Simulation summary

| Crystal | Symmetry | Case | Theory | Result | observed |
|---|---|---|---|---|---|
| ordered Ge0.25Si0.75 | P-3m1 | Sn_Ge defect, 1 in 8 | r2SCAN | unit-cell edge length a 3.889 Å; lattice parameter c 12.84 Å; ⟨d⟩ from the doped site to its 4 NNs 2.517 Å; lattice volume change on a per-atom basis 1.592 % | - |
| NaYZnN2 | I4mm | - | PBE | unit-cell edge length a 3.530 Å; lattice parameter c 12.43 Å | - |
| Rh | Fm-3m | - | PBE | unit-cell edge length a 3.833 Å | a = 3.804 Å (cF4) |
| δ-MoN | P63mc | Sn substituting for Mo (site 2 of 2), 1 in 16 | r2SCAN | unit-cell edge length a 5.751 Å; lattice parameter c 5.709 Å; ⟨d⟩ from the doped site to its 6 NNs 2.301 Å; lattice volume change on a per-atom basis 1.774 % | - |
| CdZnO2 | P3m1 | Al substituting for Zn, 1 in 9 | PBEsol | unit-cell edge length a 3.362 Å; lattice parameter c 5.664 Å; ⟨d⟩ from the doped site to its 4 NNs 1.818 Å; lattice volume change on a per-atom basis -0.537 % | - |
| SbAs4 | C2/m | - | PBE | unit-cell edge length a 7.644 Å; cell length b 3.934 Å; lattice parameter c 16.22 Å | - |
| MgSnN2 | R3m | - | PBEsol | unit-cell edge length a 3.401 Å; lattice parameter c 16.81 Å; mass per unit volume 5.061 g/cm^3; ⟨dNN⟩ 2.043 Å; minimum interatomic distance 1.988 Å | - |
| MgCdZnTe3 | P6_3mc | Se_Te defect (next to 1 Cd and 3 Mg), 1 in 18 | PBEsol | unit-cell edge length a 4.449 Å; lattice parameter c 22.00 Å; ⟨d⟩ from the doped site to its 4 NNs 2.599 Å; lattice volume change on a per-atom basis -1.262 % | - |
| ordered Si0.125Ge0.875 | P3m1 | As_Ge defect (site 6 of 7), 1 in 63 | PBEsol | unit-cell edge length a 3.991 Å; lattice parameter c 13.03 Å; ⟨d⟩ from the doped site to its 4 NNs 2.482 Å; lattice volume change on a per-atom basis 0.365 % | - |
| Cr2GaC MAX phase | P63/mmc | - | PBEsol | unit-cell edge length a 2.831 Å; lattice parameter c 12.38 Å; mass per unit volume 7.177 g/cm^3; ⟨dNN⟩ 2.112 Å; minimum interatomic distance 1.944 Å | a = 2.884, c = 12.605 Å (powder XRD), density 6.81 g/cm³ (theoretical density from lattice parameters) |
| MgZn3O4 | Pm | - | PBEsol | unit-cell edge length a 5.193 Å; cell length b 3.256 Å; lattice parameter c 5.609 Å; β (conventional cell) 90.01 deg | - |
| ordered W0.5Mo0.5Te2 | Pmn2_1 | - | PBE+D3(BJ) | unit-cell edge length a 3.480 Å; cell length b 6.293 Å; lattice parameter c 13.43 Å; mass per unit volume 8.922 g/cm^3; ⟨dNN⟩ 2.738 Å; mean interlayer d-spacing 6.715 Å | - |